Simulation summary

Formula; Space group; Case; Theory; Remark; Result; experimental value
ZrSiO4; -; film, in (110) orientation,, roughly 9 Å in thickness, outermost O sites occupied by S; HSE06@PBE; -; calculated smallest valence-to-conduction band gap at the same k-point 3.646 eV; -
θ-Al2O3; -; neutral native oxygen interstitial, 60-atom simulation cell, O-rich chemical potentials; r2SCAN meta-GGA; -; ΔEf 2.5 eV; -
(100)-oriented WFeCo2P2 surface; Pmn21; 5.4 Å slab; DFT (PBEsol); -; work function φ 4.8 eV; -
YBr; P-3m1; free-standing 2D crystal, 3 layers thick; DFT-LDA; -; near-Fermi-level density of states (DOS, window half-width ≈ 0.2 eV) 1.376 states/eV per atom; -
Ta2Nb2TeSe7; -; free-standing 2D crystal; DFT (PBEsol); -; near-Fermi-level density of states (DOS, window half-width ≈ 0.4 eV) 0.540 states/eV per atom; -
(110)-oriented CsCl-type CsI surface; -; 16.5 Å slab; PBE+D3(BJ); -; IP 4.9 eV; CsI (Pm-3m): ionisation energy = 6.45 eV (photoelectric threshold)
CoNiSi4; R-3m; neutral Co-on-Si antisite (4-fold site), 24-atom cell; DFT (PBEsol); -; "average outward displacement of the defect's nearest neighbors 0.040 Å; displacement d_max of the most displaced host atom 0.062 Å"; -
(11-20)-oriented Al2NP surface; P3m1; 6.9 Å slab; DFT (PBEsol); -; "nearest-neighbor distance averaged over all atoms 1.964 Å; distance between the top and bottom atomic planes of the slab 6.364 Å; shortest interatomic distance 1.810 Å"; -
InGaAlSb3; P3m1; neutral indium-on-aluminum antisite defect, relative to the pure elements, supercell of 24 atoms; DFT (PBE); -; ΔEf 0.1 eV; -
SnSi2CGe2; Imm2; -; DFT-LDA; -; near-Fermi-level density of states (DOS, window half-width ≈ 0.2 eV) 0.201 states/eV per atom; -
(111)-oriented Sc surface; Fm-3m; 5.4 Å slab; r2SCAN meta-GGA; -; "nearest-neighbor distance averaged over all atoms 3.077 Å; distance between the top and bottom atomic planes of the slab 2.422 Å; shortest interatomic distance 3.077 Å"; -
(100)-oriented ordered Cd0.8Hg0.2Te surface; Imm2; 7.0 Å slab; DFT (PBE); -; surface energy σ 0.2 J m-2; -
(110)-oriented MgHfN2 surface; I-42d; 5.1 Å slab; HSE06@PBE; -; electron affinity 2.4 eV; -
(100)-oriented ordered PdGe0.5Si0.5 surface; Pmn21; 6.9 Å slab; DFT (PBEsol); -; near-Fermi-level density of states (DOS, window half-width ≈ 0.2 eV) 0.353 states/eV per atom; -
Al3BNP3; Amm2; -; MACE-MPA-0 (machine-learned potential); -; atomic volume 15 Å³ per atom; -
PdSbTe; P213; (001) surface, 13.3 Å film; DFT (PBE); -; "nearest-neighbor distance averaged over all atoms 2.701 Å; distance between the top and bottom atomic planes of the slab 11.61 Å; shortest interatomic distance 2.655 Å"; -
ordered Hf0.75Zr0.25O2; Amm2; vanadium on the hafnium site (site 2 of 2), 1 in every 6 substituted; HSEsol; doubtful; calculated maximum gap around the Fermi energy 2.672 eV; -
ScHgGaO4; R3m; (11-20) surface, 8.3 Å film; DFT (PBEsol); -; electron affinity 4.6 eV; -
alpha-CTa2; P-3m1; -; PET-OMAD-S (machine-learned potential); -; atomic volume 14 Å³ per atom; volume = 13.77 Å³/atom (293 K, diffraction)
In5GaP3As3; P3m1; germanium on the indium site (site 4 of 5), 1 in every 20 substituted; MACE-MPA-0 (machine-learned potential); -; substitution energy E_sub 1.0 eV; -
(0001)-oriented MoSnSi surface; P3212; 11.7 Å slab; DFT (PBEsol); -; surface energy σ 1.4 J m-2; -
WMoTe2Se2; -; free-standing 2D crystal; DFT (PBEsol); -; IP 5.0 eV; -
(100)-oriented HfTiN surface; Pmn21; 4.7 Å slab; DFT (PBE); -; surface energy σ 2.3 J m-2; -
PbHCl; P63/mmc; neutral hydrogen-site vacancy, relative to the pure elements, supercell of 24 atoms; DFT (PBEsol); -; ΔEf -0.3 eV; -
In3AlSb3As; Pmmm; cadmium on the indium site (site 2 of 2), 16.7% Cd doping; revPBE+D3(BJ); -; near-Fermi-level density of states (DOS, window half-width ≈ 0.4 eV) 0.479 states/eV per atom; -
Nb2Se3; P21/m; -; DFT-LDA; -; near-Fermi-level density of states (DOS, window half-width ≈ 0.2 eV) 0.498 states/eV per atom; -
(11-20)-oriented ordered Cd0.5Zn0.5Te surface; P3m1; 4.5 Å slab; DFT (PBE); -; "nearest-neighbor distance averaged over all atoms 2.652 Å; distance between the top and bottom atomic planes of the slab 2.942 Å; shortest interatomic distance 2.603 Å"; -
MnP-type NiSi; Pnma; (100) surface, 7.8 Å film; DFT (PBE); -; "nearest-neighbor distance averaged over all atoms 2.282 Å; distance between the top and bottom atomic planes of the slab 6.849 Å; shortest interatomic distance 2.245 Å"; -
WSSe; R3m; -; DFT-LDA; -; atomic volume 18 Å³ per atom; -
MgSnZn4O6; Cm; -; rSCAN; -; calculated electronic band gap 0.9 eV; -
AuCu2AsS4; P-42m; Si substituting for As, 1 in 4; DFT (PBEsol); doubtful; near-Fermi-level density of states (DOS, window half-width ≈ 0.4 eV) 0.430 states/eV per atom; -
(100)-oriented FeAlF5 surface; Immm; 9.0 Å slab; DFT (PBEsol); -; "nearest-neighbor distance averaged over all atoms 1.819 Å; distance between the top and bottom atomic planes of the slab 7.765 Å; shortest interatomic distance 1.729 Å"; -